Calculated properties

With r2SCAN, we obtain for platinum substituting for silver (Pt<sub>Ag</sub>) (site 2 of 8) in Ag<sub>8</sub>CuIn<sub>5</sub> (space group P3m1) (4.17% Pt doping) (remark: doubtful: the cells may differ in a second way, such as a distortion that only some of them made, so their differences needn't come from the stated change) a mean density of states in a window of roughly ±0.4 eV centred on E<sub>F</sub> of 0.290 states/eV per atom.

With vdW-DF2, we obtain for TaW<sub>3</sub>SSe<sub>7</sub> (space group Pm) a mean density of states in a window of roughly ±0.4 eV centred on E<sub>F</sub> of 0.284 states/eV per atom.

Calculations on TiNi<sub>2</sub>Al<sub>5</sub> (space group I4/mmm) with r2SCAN yield a mean density of states in a window of roughly ±0.4 eV centred on E<sub>F</sub> of 0.318 states/eV per atom.

With r2SCAN, we obtain for ScFe4Al8 (space group I4/mmm) a mean density of states in a window of roughly ±0.4 eV centred on E<sub>F</sub> of 0.458 states/eV per atom, a spin polarisation in the vicinity of the Fermi level of -33.91 % and a maximum local spin moment of 1.842 Bohr magnetons. Measurements on it find an ordered moment of 1.23 μB (single crystal, for Fe, 8 K, single-crystal neutron diffraction).